crystal	space group	method	mean atomic volume [A^3/atom]	observed
layered hexagonal scandium(III) nitride	-	GGA-PBEsol	13.2	ScN (Fm-3m): volume = 11.46 Å³/atom (diffraction)
tin monocarbide	P6_3/mmc	PET-OMat-S+D3(BJ) (machine-learned potential)	21.2	-